Simulation summary

| compound | symmetry | system | measured | method | remark | result |
|---|---|---|---|---|---|---|
| Co4Ga | I4/m | -1.2% biaxial strain in the (001) plane | - | r²SCAN | - | N(E) within ~0.2 eV of EF 0.659 states/eV per atom; spin polarization P close to the Fermi level -53.98 %; largest atomic spin magnetic moment 1.760 Bohr magnetons |
| Ni6Sc2B | Fm-3m, #225 | under uniaxial strain of +2.4% in the [110] direction | - | HSE | - | calculated bandgap energy 0.00 eV |
| Ni5Ru4 | I4/m, #87 | - | - | r²SCAN | - | calculated bandgap energy 0.00 eV |
| ZrAl2BaO6 | P4/mmm, #123 | - | - | GGA-PBEsol | - | calculated bandgap energy 1.68 eV |
| Mg4HgPbSe4Te2 | Cm | -1.5% biaxial strain in the (010) plane | - | LDA | doubtful | directional harmonic mean hole mass ⟨1/mh*⟩⁻¹ 1.342 m_0 |
| GaFe4Co8Si3 | Pm-3m, #221 | - | - | SevenNet-0 (machine-learned potential) | - | formation energy per atom -0.37 eV atom⁻¹ |
| Bi2PbS4 | R-3m, #166 | biaxially strained by -3% in the (0001) plane | - | r²SCAN | - | calculated minimum direct energy gap 1.222 eV |
| MnNaSb2 | P4/nmm, #129 | - | - | EV93 | - | N(E) within ~0.2 eV of EF 0.618 states/eV per atom; largest atomic spin magnetic moment 3.738 Bohr magnetons |
| SrZnAsH | R-3m | - | - | MACE-MPA-0 (machine-learned potential) | - | incompressibility 51 GPa |
| HfSr3GeO7 | I4mm, #107 | - | - | GGA-PBEsol | - | directional harmonic mean hole mass ⟨1/mh*⟩⁻¹ 1.449 m_0 |
| HgSr2Ge | Pm-3m, #221 | - | - | TASK | doubtful | 589 nm reflectivity 52.72 %; n(589 nm) 2.251; extinction coefficient k at 589 nm 2.911; extinction coefficient k at 193 nm 1.599 |
| Ni2Ba3Ge4O14 | C2, #5 | - | - | r²SCAN | - | calculated k-mesh bandgap (can be wider than the actual bandgap, values under 0.1 eV given as 0) 0.69 eV |
| AgLi2LaBi2 | P-3m1 | on the lattice of NaLi2LaBi2 | - | PET-OMAD-S (machine-learned potential) | - | elastic stiffness coefficient c11 53.28 GPa; elastic stiffness coefficient c12 22.41 GPa; elastic stiffness coefficient c13 25.67 GPa; elastic stiffness coefficient c33 40.04 GPa; elastic stiffness coefficient c44 6.86 GPa |
| TlRhTaLi | F-43m, #216 | - | - | vdW-DF-C09 | - | calculated bandgap energy 1.11 eV |
| carbon dioxide (CO2) | Pnma, #62 | orthorhombic Pna2_1 symmetry before relaxation | - | rVV10 | - | formation energy per atom -1.44 eV atom⁻¹ |
| Sn3Sr2O8 | C2/m, #12 | - | - | AM05 | - | calculated bandgap energy 2.21 eV |
| PdFeS2 | P-6m2, #187 | - | - | r²SCAN | - | incompressibility 95 GPa |
| SnAu6Ti | C2/m, #12 | biaxially strained by +2.25% in the (001) plane | - | MACE-MPA-0 (machine-learned potential) | doubtful: it relaxed to a cell whose proportions differ from the given one's by over 8% | strain-induced change in total energy 2.648 meV/atom; ⟨σ∥⟩ (tension positive) 1.000 GPa |
| SnClI | Pnma, #62 | - | - | HSE | - | calculated bandgap energy 3.12 eV |
| orthorhombic copper germanate | - | shear strain of +4.5% between the [001] and [100] directions | - | r2SCAN+D3(BJ) | doubtful | net magnetic moment μ 0.20 Bohr magnetons per atom |
| Pd3Si4 | R-3m, #166 | biaxially strained by -2.4% in the (0001) plane | - | GGA-PBEsol | - | volume 15.2 Å^3/atom |
| Pt4MgCa2Ge3 | P-4m2, #115 | - | - | TM | - | N(E) within ~0.2 eV of EF 0.576 states/eV per atom |
| Ni4PdCo | C2/m, #12 | under uniaxial strain of -3% in the [100] direction | - | r²SCAN | - | net magnetic moment μ 0.88 Bohr magnetons per atom |
| Sc6Zn5In | Cmmm | - | - | N12 | - | formation energy per atom -0.33 eV atom⁻¹ |
| ordered Ga0.4Al0.6N | I4/mmm, #139 | - | - | OFR2 | - | volume 8.8 Å^3/atom |
| LaCoNiGa5 | C2/m | - | - | r2SCAN+rVV10 | doubtful: it includes the strain energy of another functional's geometry | total-energy difference E − E(ordered Imm2) -2.446 meV/atom |
| MgZn4S4Se | Imm2 | - | - | PET-MAD-S 1.6 (machine-learned potential) | - | volume 20.8 Å^3/atom |
| C9H8BrNO | P-1 | - | volume = 10.67 Å³/atom (298 K, diffraction) | MACE-MPA-0+D3(BJ) (machine-learned potential) | - | volume 10.7 Å^3/atom |
| Ru3Mo2W3 | Pm, #6 | 20 GPa | - | HSE | - | N(E) within ~0.2 eV of EF 0.612 states/eV per atom |
| cubic BaZrO3 | Pm-3m | -2% biaxial strain in the (110) plane | unstrained BaZrO3 (Pm-3m): volume = 14.73 Å³/atom (diffraction) | SevenNet-l3i5+D3(BJ) (machine-learned potential) | - | volume 14.8 Å^3/atom |
| Cs2MnBr4 | I4/mmm | on the lattice of Cs2MnCl4 | - | HISS | - | calculated bandgap energy 4.01 eV |
| Ta4AuC2As | P-6m2 | - | - | TM | - | formation energy per atom -0.57 eV atom⁻¹ |